Computed values

Q: What does RPBE give for hexagonal HfN (P6_3/mmc)?
A: The cell volume per atom is 12 Å3/atom.
Experiment gives HfN (Fm-3m) a volume of 11.53 Å³/atom (diffraction).

Task: estimate the DFT-PBE result for ferroelectric NNaO2.
Answer: cell volume per atom 14 Å3/atom
Experimentally, NNaO2 (Imm2) has a volume of 13.00 Å³/atom (30 K, diffraction).

Q: What does GFN1-xTB (tight binding) give for trigonal ordered Ga0.5In0.5P (P3m1)?
A: The cell volume per atom is 24 Å3/atom.

Q: What does DFT-PBEsol give for rhombohedral ordered Mg0.5Cd0.5Se (R3m) (biaxially strained by +0.5% in the (10-10) plane)?
A: The cell volume per atom is 27 Å3/atom.

Task: estimate the RPBE result for orthorhombic Si2TaTi (Cmmm) (biaxially strained by -3% in the (001) plane).
Answer: cell volume per atom 15 Å3/atom

Task: estimate the DFT-PBEsol result for Ag (Fm-3m).
Answer: cell volume per atom 17 Å3/atom
Experimentally, it has a volume of 17.05 Å³/atom (293 K, diffraction).

Q: What does DFT-PBEsol give for cubic PdPtV6 (Pm-3) (biaxially strained by -0.75% in the (001) plane)?
A: The cell volume per atom is 13 Å3/atom.

Q: What does DFT-PBEsol give for Be3ZnS2Se2 (P3m1)?
A: The cell volume per atom is 17 Å3/atom.